LDA gives L12 CrPd3 (-1% [001] uniaxial strain) a net spin moment of 0.0 Bohr magnetons per atom. r2SCAN+rVV10 predicts that KCaI3 (space group R-3, no. 148) has a calculated energy gap of 4.9 eV. MACE-MPA-0 (machine-learned potential) predicts that MgLaAgSi2 (space group I-4m2) has a V/N of 20 Å³/atom. HSE06 gives Ti2VMoC4 (space group R3m) an E_form of -0.6 eV per atom. HSE06 gives NbCuZn (space group P-6m2, no. 187) (remark: without LO-TO splitting) a highest Γ-point phonon frequency of 246 1/cm. PBEsol predicts that YScSi2O7 (space group C2, no. 5) has a S-wave velocity of the polycrystalline material of 4.125 km/s and a θD from elastic constants of 598.1 K. PET-MAD-S 1.6 (machine-learned potential) predicts that TiHfSb (space group I4/mmm, no. 139) has a V/N of 21 Å³/atom. HSE06 predicts that Ga4NPAs2 (space group P-42m) has an E_form of -0.3 eV per atom. PBEsol gives AuScO2 (space group R-3m, no. 166) an E_form of -2.3 eV per atom. PBEsol predicts that CrF3 (space group R-3c) has a net spin moment of 0.8 Bohr magnetons per atom. r2SCAN gives WFe2Ni (space group I4/mmm, no. 139) a min. optical phonon freq. at Γ (imag. as negative) of 156.8 1/cm. PBEsol predicts that Sc3Zn2Ga (space group P-3m1, no. 164) (-0.8% equibiaxial strain in (0001)) has an electronic density of states near the Fermi level (within about 0.2 eV) of 0.791 states/eV per atom, an E_strain of 1.594 meV per atom and a mean biaxial stress (tension positive) of -1.766 GPa. PET-OMAD-S (machine-learned potential) gives ZnInGaHfN4 (space group Pm, no. 6) a bulk modulus of 146 GPa. PET-OMat-S (machine-learned potential) gives Pt6Si3Ge (space group C2/m, no. 12) an E_form of -0.6 eV per atom. PET-MAD-S 1.6 (machine-learned potential) gives Cd2SnGeN4 (space group I-4, no. 82) a V/N of 14 Å³/atom. HSE06+BSE gives Na2TlInF6 (space group R3) a binding energy Eb of the lowest-energy direct exciton of 1.284 eV, an excitation energy of the lowest-lying bright excitonic state of 4.184 eV and an index of refraction n at a wavelength of 589 nm accounting for electron-hole attraction of 1.741. r2SCAN+rVV10 gives KCoO2 (space group P4/nmm, no. 129) (-1% equibiaxial strain in (001)) (remark: not the ground state) a highest spin magnetic moment among all atomic sites of 2.806 Bohr magnetons, an E_strain of 1.799 meV per atom and a mean biaxial stress (tension positive) of -2.050 GPa. r2SCAN predicts that WCo (space group P4/mmm) has an ab-plane electron-phonon resistivity at 300 K of 6.755 μΩ cm, a phonon-limited resistivity along the c axis at 300 K of 7.493 μΩ cm, an e-ph coupling constant of 0.264 and an electronic mean free path at T = 300 K of 12.59 nm. PET-MAD-S 1.6 (machine-learned potential) gives Y3Li2Ag (space group P4/mmm, no. 123) an elastic stiffness constant C44 of 25.09 GPa, a Poisson's ratio (Hill) of 0.269, a vL (polycrystal) of 3.856 km/s, a S-wave velocity of the polycrystalline material of 2.169 km/s and a θD from elastic constants of 246.2 K. r2SCAN gives CdZn6S7 (space group R3m, no. 160) a min. optical phonon freq. at Γ (imag. as negative) of 31.76 1/cm, an average high-frequency dielectric constant of 5.471, a polarization-averaged long-wavelength refractive index of 2.339 and a ne − no of 0.017. N12 gives AgAl (space group P2/m, no. 10) a V/N of 17 Å³/atom. In the lab, AgAl (R-3m) shows a volume of 17.18 Å³/atom (diffraction). r2SCAN gives CoGe2 (space group Pnnm) an electronic density of states near the Fermi level (within about 0.2 eV) of 0.412 states/eV per atom, an unscreened plasma energy averaged over polarisation directions of 4.670 eV and an orientation-averaged ρλ product of 13.37 10⁻¹⁶ Ω m². LDA gives W2CSi (space group Imm2, no. 44) a V/N of 12 Å³/atom. rVV10 predicts that AgSnGaF6 (space group P3, no. 143) has an effective mass of electrons of 1.34 m₀.